First-principles data

- TaRuCo2 (space group P4/mmm), uniaxial strain ε = -1.2% along [100]: r2SCAN average volume per atom 12.7 Å^3/atom
- La3Pd4Cu4 (space group Immm): PBEsol average volume per atom 18.8 Å^3/atom
- TaNi6Cd (space group P4/mmm), biaxially strained by -3% in the (001) plane: r2SCAN average volume per atom 12.0 Å^3/atom
- ordered Cd0.25Hg0.25Zn0.5Te0.5Se0.5 (space group P1): MACE-MPA-0 (machine-learned potential) average volume per atom 29.8 Å^3/atom
- C2H4S2 (space group Pna21), at 1.5 GPa: HSE06+D3 average volume per atom 12.5 Å^3/atom
- Nb5Ag2 (space group I4/mmm): PET-OMat-S (machine-learned potential) average volume per atom 18.2 Å^3/atom
- BaSrIrZn6 (space group P3m1): PET-OMat-S (machine-learned potential) (remark: doubtful: it relaxed to a cell whose proportions differ from the given one's by over 8%) average volume per atom 21.7 Å^3/atom
- SnMgS2 (space group R-3m), at 1.5 GPa: r2SCAN average volume per atom 20.8 Å^3/atom
- Sn3Pb3S2Te4 (space group Pm): r2SCAN average volume per atom 31.5 Å^3/atom
- PbZn3Se4 (space group R3m): r2SCAN average volume per atom 26.0 Å^3/atom
- NbRu3O8 (space group C2/m), at 20 GPa: r2SCAN average volume per atom 10.0 Å^3/atom
- Fe5Co2Pt2Ni (space group P4mm): SevenNet-l3i5 (machine-learned potential) average volume per atom 12.3 Å^3/atom
- W2Mo2NbCrC6 (space group Cm), biaxially strained by -3.6% in the (001) plane: PBEsol average volume per atom 9.6 Å^3/atom
- CdSnSeTe (space group Amm2): LDA average volume per atom 26.3 Å^3/atom
- In8P2As4BiSb (space group I-42m): PBEsol average volume per atom 29.3 Å^3/atom
- SmYCo (space group Immm), +1% biaxial strain in the (100) plane: PBEsol (remark: doubtful) average volume per atom 24.7 Å^3/atom
- γ′-Co4N, biaxially strained by +2.25% in the (001) plane: PBEsol average volume per atom 10.3 Å^3/atom
- CO2 (space group Pa-3), at 6 GPa: rVV10 average volume per atom 11.0 Å^3/atom; vs expt.: CO2 (Pa-3) at ambient pressure: volume = 14.82 Å³/atom (150 K, diffraction)
- Hf3NbFe4 (space group P4/mmm): WC average volume per atom 14.8 Å^3/atom
- Tl2SnSe3 (space group P-1): PET-OMAD-S (machine-learned potential) average volume per atom 29.2 Å^3/atom; vs expt.: Tl2SnSe3 (Pnma): volume = 29.10 Å³/atom (diffraction)
- LaY2ScP4 (space group Imma), biaxially strained by -0.75% in the (001) plane: SOGGA11 average volume per atom 23.1 Å^3/atom
- tetragonal U3Si, biaxially strained by +2.4% in the (100) plane: PBEsol average volume per atom 19.0 Å^3/atom; vs expt.: unstrained U3Si (I4/mcm): volume = 19.77 Å³/atom (diffraction)
- CsIn3 (space group I-4m2), uniaxial strain ε = -1% along [001]: PBEsol average volume per atom 34.1 Å^3/atom; vs expt.: unstrained CsIn3 (I-4m2): volume = 34.77 Å³/atom (diffraction)
- ZnNbVO6 (space group Cm), uniaxial strain ε = +1% along [100]: PET-OMat-S (machine-learned potential) average volume per atom 12.3 Å^3/atom